Computed values

| crystal | space group | case | method | result | observed |
|---|---|---|---|---|---|
| rhombohedral ordered Al0.2Sc0.8N | R-3m | +2% biaxial strain in the (0001) plane | r2SCAN meta-GGA | volume 11.1 Å³ per atom | - |
| ZnPbZr2S6 | Pmm2 | - | GGA-PBEsol | density 4.114 g/cm³; mean distance to the nearest neighbour 2.400 Å; lattice constant a 4.134 Å; lattice constant b 9.767 Å; lattice constant c 6.471 Å; mean distance from the Zn site to its 4 nearest neighbours 2.342 Å | - |
| tetragonal AgAuHgSiTe4 | I-4 | - | PBEsol0 | calculated band gap 0.87 eV | - |
| triclinic ordered InAl0.5Ga0.5S3 | P1 | - | PBE0@PBE | calculated smallest direct gap 3.262 eV | - |
| orthorhombic InS | - | at 1 GPa | GGA-PBEsol | volume 22.3 Å³ per atom | InS (Pnnm) at ambient pressure: volume 23.29 Å³/atom (diffraction) |
| NbMnFe4 | P63mc | - | GGA-PBEsol | density of states within about 0.4 eV of the Fermi level 1.248 states/eV per atom; spin polarisation near the Fermi level -7.82 %; largest spin moment on one atom 3.046 μB | - |
| antiperovskite La3AlC | - | -3% biaxial strain in the (001) plane | PBE+D3(BJ) | energy relative to the unstrained cell 20.43 meV/atom; mean in-plane stress, positive in tension -4.165 GPa | - |
| trigonal Ta3B2Si | P-3m1 | +0.8% uniaxial strain along [0001] | PET-OMat-S (machine-learned potential) | volume 13.8 Å³ per atom | - |
| Ge9Si | R3m | +1.5% shear strain between [1-100] and [0001] | GGA-PBEsol | energy relative to the unstrained cell 0.719 meV/atom; shear stress 0.625 GPa | - |
| tetragonal In2AlSb3 | I-4m2 | - | PET-OMAD-S (machine-learned potential) | lowest optical phonon at the zone centre (negative if imaginary) 45.36 cm⁻¹ | - |
| monoclinic PtNi7Ge7Si | Cm | -0.8% biaxial strain in the (001) plane | GGA-PBEsol | longest distance from Ge to its first shell of neighbours 2.815 Å; strain normal to the (001) plane 0.852 % | - |
| ZnTe | P63mc | -1% biaxial strain in the (0001) plane | GGA-PBEsol | energy relative to the unstrained cell 2.154 meV/atom; mean in-plane stress, positive in tension -1.120 GPa | - |